In experiments on BaF2 (Fm-3m) at ambient pressure, the volume is 19.86 Å³/atom (diffraction). PET-OMAD-S (machine-learned potential) predicts that cubic BaF2 (Fm-3m) (at 7.5 GPa) has a V/N of 17.6 Å³/atom. DFT-HSE06 gives trigonal ordered Ge0.25Si0.75 (#156) (biaxially strained by -0.8% in the (0001) plane) a theoretical minimum direct band gap of 1.594 eV. DFT-PBE gives 211 MAX phase Ti2CAl a V/N of 14.0 Å³/atom. Experiment gives In (I4/mmm) a volume of 26.14 Å³/atom (diffraction). AM05 gives tetragonal In (#139) a V/N of 26.0 Å³/atom. Measurements on Ti (P63/mmc) at ambient pressure find a volume of 17.64 Å³/atom (diffraction). GFN1-xTB (tight binding) gives omega-phase Ti (under 12 GPa) a V/N of 17.0 Å³/atom. When GaP (F-43m) is measured, the band gap is 2.3 eV (p-type). PBE0@PBE predicts that 3C-GaP (under 0.5 GPa) has a theoretical electronic band gap of 2.89 eV. Measurements on unstrained SiO2 (P42/mnm) find an optical gap of 8.75 eV (single crystal, 290 K, optical absorption threshold). DFT-PBEsol gives stishovite (SiO2) (#136) (+1% uniaxial strain parallel to [110]) a theoretical minimum direct band gap of 5.280 eV. In the lab, unstrained SiC (F-43m) shows a volume of 10.35 Å³/atom (diffraction). vdW-DF-cx gives 3C-SiC (F-43m) (+3% uniaxial strain along [111]) a V/N of 10.9 Å³/atom.